formula  space group  case  experiment  functional  remark  refraction index  birefringence δ
HgSb4S8  C2/c, #15  -  -  revPBE+D3  of the electrons alone, at long wavelengths  3.69  0.538
triclinic Ag2Mo2O7  -  -  -  PBE+D3  of the electrons alone, at long wavelengths  2.47  0.304
cubic perovskite LiBaF3  -  structure from r2SCAN relaxation  refractive index = 1.544 (at 632.8 nm)  HSE06  on the structure from r²SCAN, of the electrons alone, at long wavelengths  1.56  0.000
antifluorite Mg2Ge  Fm-3m, #225  -  refractive index = 3.9 (at 550 nm, approximate value)  r2SCAN+D3  of the electrons alone, at long wavelengths  3.57  0.000
B1 SrSe  -  -  refractive index = 2.22 (at 589 nm)  HSE06+D3  of the electrons alone, at long wavelengths  2.18  0.000
rock salt MgS  Fm-3m, #225  -  refractive index = 2.271 (B1, at 589 nm)  r2SCAN+D3  of the electrons alone, at long wavelengths  2.22  0.000
BiTeI  P3m1, #156  -  -  revPBE  it relaxed far from the starting structure; of the electrons alone, at long wavelengths  2.58  1.33
BaNd2ZnO5  I4/mcm, #140  -  -  r2SCAN0  of the electrons alone, at long wavelengths  1.99  0.0170
cubic CdIn2S4  -  -  refractive index = 2.55  PBE+D3  of the electrons alone, at long wavelengths  2.67  0.000
CaNb2O6  Pbcn  -  refractive index = 2.07 (fersmite, at 589 nm, least principal value, natural mineral, about 6 wt% rare-earth oxides and 2 wt% TiO2)  PBEsol  of the electrons alone, at long wavelengths  2.18  0.136
rutile MnF2  -  -  refractive index = 1.476 (rutile, single crystal), size of the birefringence = 0.029 (at 632 nm)  PBEsol  of the electrons alone, at long wavelengths  1.74  0.0185
double perovskite Ba2MgWO6  -  -  -  revPBE  of the electrons alone, at long wavelengths  2.11  0.000
spinel Na2WO4  -  -  refractive index = 1.679 (powder, at 589 nm, grain immersion)  PBE0  of the electrons alone, at long wavelengths  1.62  0.000
ilmenite-type CoTiO3  -  r2SCAN+D3 geometry  -  HSE06  on the structure from r²SCAN+D3, of the electrons alone, at long wavelengths  2.30  0.175
rock-salt KBr  Fm-3m  -  refractive index = 1.5898 (at 404.656 nm, 295.15 K)  RPBE  of the electrons alone, at long wavelengths  1.53  0.000
InBr  Cmcm, #63  -  -  HSE06  of the electrons alone, at long wavelengths  2.46  0.183
CsCl-type TlBr  Pm-3m  -  refractive index = 2.338 (at 9980 nm, 318 K)  HSE06  of the electrons alone, at long wavelengths  2.27  0.000
BaNd2Ti3O10  P2_1/m, #11  at the r2SCAN+rVV10 geometry  -  r2SCAN  it relaxed far from the starting structure; of the electrons alone, at long wavelengths  2.22  0.0847
tetragonal spinel LiZnNbO4  P4_322, #95  -  -  B3LYP  of the electrons alone, at long wavelengths  1.98  0.0434
rock salt RbI  Fm-3m, #225  -  refractive index = 1.615 (at 2000 nm)  HSE06  of the electrons alone, at long wavelengths  1.61  0.000
Li2SO4·H2O  P2_1, #4  -  refractive index = 1.4615 (monoclinic, at 589 nm, least principal value), size of the birefringence = 0.024 (single crystal, at 1064 nm)  BLYP  of the electrons alone, at long wavelengths  1.48  0.0295
paraelectric SbSI  -  -  SbSI (phase not stated): refractive index = 2.7 (single crystal, least principal value, typical value)  HSEsol  of the electrons alone, at long wavelengths  2.98  0.905
Ba3MgNb2O9  P-3m1, #164  -  -  BLYP  of the electrons alone, at long wavelengths  2.17  0.0415
inverse spinel CuFe2O4  Imma, #74  crystal structure from r2SCAN with D4 dispersion  -  HSE06  on the structure from r²SCAN+D4, of the electrons alone, at long wavelengths  2.34  0.155
zinc blende AgI  -  crystal structure from r2SCAN with D4 dispersion  refractive index = 2.22 (sphalerite, at 589 nm); AgI (iodyrite, P63mc): size of the birefringence = 0.01 (single crystal, at 589 nm)  r2SCAN  of the electrons alone, at long wavelengths  2.16  0.000
InI  Cmcm, #63  at the r2SCAN+rVV10 geometry  -  r2SCAN  of the electrons alone, at long wavelengths  3.02  0.269
Sr(NO3)2  Pa-3  -  refractive index = 1.587 (powder, at 589 nm, grain immersion)  HSEsol  of the electrons alone, at long wavelengths  1.56  0.000
tetragonal scheelite BiVO4  I41/a  -  BiVO4 (phase not stated): refractive index = 2.45 (at 670 nm, mean index)  BLYP  of the electrons alone, at long wavelengths  2.60  0.216
natisite-type Li2TiGeO5  -  -  -  LDA  of the electrons alone, at long wavelengths  1.96  0.0680
alpha-TeO2  P4_12_12, #92  -  refractive index = 2.26 (at 633 nm), size of the birefringence = 0.16 (paratellurite, single crystal, at 589 nm)  r2SCAN  of the electrons alone, at long wavelengths  2.24  0.141
pyrite FeS2  Pa-3  -  refractive index = 3.07  HSE06+D3  of the electrons alone, at long wavelengths  3.15  0.000
GaN  -  -  refractive index = 2.4 (wurtzite, at 555 nm, 300 K)  BLYP  of the electrons alone, at long wavelengths  2.47  0.0363